Simulation summary

According to LDA, tetragonal strontium iron oxide (SrFeO2) (P4/mmm, no. 123) (ferromagnetic (110) planes stacked antiferromagnetically) has a total magnetic moment per atom of 0.00 μB per atom. At the SevenNet-0 (machine-learned potential) level, tetragonal barium lead tin oxide (Ba2PbSn3O9) (P4/mmm, no. 123) shows a compression modulus of 140 GPa. At the MACE-MPA-0 (machine-learned potential) level, trigonal magnesium cobalt oxide (MgCo3O4) (P3m1, no. 156) (remark: not the ground state) shows a second-order elastic constant C44 of 46.43 GPa. According to PBE, trigonal tungsten molybdenum nitride (WMo3N4) (P3m1, no. 156) (P3m1-ordered, unlike-pair fraction 6%) (remark: doubtful: it includes the strain energy of another functional's geometry) has a ΔEf of -0.39 eV per atom. At the rev-vdW-DF2 level, monoclinic scandium orthotantalate (ScTaO4) (P2_1, no. 4) ([100] axis strained uniaxially by -0.5%) shows a calculated band gap of 3.17 eV. According to PET-OMAD-S (machine-learned potential), tetragonal palladium boride (Pd5B) (I4/mmm, no. 139) (uniaxial strain ∥ [110]: +2.4%, transverse dimensions constant) has an elastic strain energy of 6.782 meV atom⁻¹ and a σ (uniaxial, tension positive) of 6.443 GPa. At the PBE+D3(BJ) level, monoclinic In3Ga5TeSe7 (Cm, no. 8) (biaxial ε∥ = +1.6%, (100) plane) shows a maximum first-shell Te–neighbour separation r_max of 2.808 Å and an ε⊥ (normal to the (100) plane) of -1.003 %. At the optB88-vdW level, trigonal CdHgSTe (P3m1, no. 156) (remark: doubtful: it includes the strain energy of another functional's geometry) shows a ΔEf of -0.28 eV per atom. According to LAK, SrInBi (P63/mmc) (remark: doubtful: it includes the strain energy of another functional's geometry) has a ΔEf of -0.46 eV per atom. At the LDA level, zinc blende tin monocarbide shows a calculated band gap of 0.76 eV. According to PBE, rock-salt ZrN (Fm-3m) has a cell volume per atom of 12.2 Å³ per atom. When it is measured, the volume is 11.99 Å³/atom (diffraction). At the SCAN level, NbMoN2 (P-6m2) (+6.75% shear strain between [0001] and [1-100]) shows a mean density of states in a window of roughly ±0.2 eV centred on EF of 0.397 states/eV per atom. At the PBE level, tetragonal lead zirconate titanate 50/50 (Pb2ZrTiO6) (P4/mmm, no. 123) shows a cell volume per atom of 13.6 Å³ per atom. According to CHGNet 0.3.0 (machine-learned potential), rhombohedral Si3GeO8 (R-3, no. 148) has a cell volume per atom of 7.9 Å³ per atom. At the PET-OMat-S+D3(BJ) (machine-learned potential) level, rhombohedral MoSeTe (R3m, no. 160) (biaxial ε∥ = +2.4%, (0001) plane) shows a lowest Γ-point phonon frequency excluding acoustic modes (imaginary reported as negative) of 143.1 cm^-1. According to PBEsol, trigonal intermetallic PdNi2 (P-3m1, no. 164) has a θD from the mean sound velocity of 425.7 K. At the PBE level, orthorhombic GePbCSn (Pmm2, no. 25) shows a lowest Γ-point phonon frequency excluding acoustic modes (imaginary reported as negative) of 56.16 cm^-1. According to r²SCAN, Ag (Fm-3m) has a cell volume per atom of 17.3 Å³ per atom. When Ag (Fm-3m) is measured, the volume is 16.87 Å³/atom (diffraction). According to PW91, Ni2MnIn (Fm-3m) (-2.4% biaxial strain in the (001) plane) has a mean density of states in a window of roughly ±0.2 eV centred on EF of 0.697 states/eV per atom, a ⟨vF⟩ of 4.436 10⁵ m/s, a near-EF spin polarization of -37.74 % and a maximum local spin moment of 3.583 Bohr magnetons. Measurements on unstrained Ni2MnIn (Fm-3m) find an ordered moment of 3.7 μB (for Mn, 15 K, XMCD). According to PET-MAD-S 1.6 (machine-learned potential), monoclinic indium gallium phosphide (In3GaP4) (Cm, no. 8) (biaxial ε∥ = -1%, (100) plane) has a cell volume per atom of 23.9 Å³ per atom. At the MACE-MPA-0 (machine-learned potential) level, tetragonal lead zirconium sulfide (PbZrS3) (P4mm, no. 99) shows a cell volume per atom of 26.9 Å³ per atom. Experiment gives PbZrS3 (Pnma) a volume of 23.63 Å³/atom (diffraction). According to HSE06@PBE, triclinic Ga3Al3AsP5 (P1, no. 1) (at p = 0.5 GPa) has a calculated lowest direct band-gap energy E_dir of 2.304 eV. At the SevenNet-l3i5 (machine-learned potential) level, orthorhombic strontium calcium ruthenium oxide (SrCaRu2O6) (Imm2, no. 44) shows a cell volume per atom of 12.2 Å³ per atom. At the PBEsol level, WMoN2 (R3) shows a unit cell dimension a of 4.899 Å, a c-axis length of 17.07 Å, a density of 12.97 g/cm³, an average nearest-neighbor distance ⟨dNN⟩ of 2.159 Å, a shortest W–neighbor distance in the first coordination shell of 2.152 Å and a maximum first-shell W–neighbour separation r_max of 2.164 Å.